Calculated properties

monoclinic magnesium tungstate; vdW-DF3-opt2; shear modulus (isotropic average) 66.5 GPa; aggregate Young's modulus 173 GPa; Poisson's ratio (polycrystalline average) 0.299; c11 218 GPa; c12 100 GPa; c13 99.6 GPa
rhombohedral Sb2Te3 in R-3m; BEEF-vdW; shear modulus (isotropic average) 9.84 GPa; aggregate Young's modulus 22.9 GPa; Poisson's ratio (polycrystalline average) 0.165; c11 54.9 GPa; c12 12.6 GPa; c13 4.5 GPa [lab value: shear modulus = 18 GPa (polycrystal, 300 K, resonant ultrasound), Young's modulus = 45 GPa (polycrystal, 300 K, resonant ultrasound)]
gadolinium hexaboride in Pm-3m, cubic; rVV10; shear modulus (isotropic average) 98.4 GPa; aggregate Young's modulus 247 GPa; Poisson's ratio (polycrystalline average) 0.256; c11 459 GPa; c12 24.3 GPa; c13 24.3 GPa [lab value: Young's modulus = 209 GPa (polycrystal, 96.7% dense), C11 = 467 GPa (single crystal, 200 K, ultrasonic), C12 = 51 GPa (single crystal, 200 K, ultrasonic)]
zinc-blende ZnS in F-43m; PBE; shear modulus (isotropic average) 33.3 GPa; aggregate Young's modulus 86.1 GPa; Poisson's ratio (polycrystalline average) 0.293; c11 96.8 GPa; c12 55.7 GPa; c13 55.7 GPa [lab value: shear modulus = 31.8 GPa (β, polycrystal), Young's modulus = 75 GPa (zincblende), Poisson's ratio = 0.32 (polycrystal, 293 K, multispectral grade), C11 = 107.9 GPa (cubic, single crystal, 298 K), C12 = 64.4 GPa (zincblende, single crystal, 298 K)]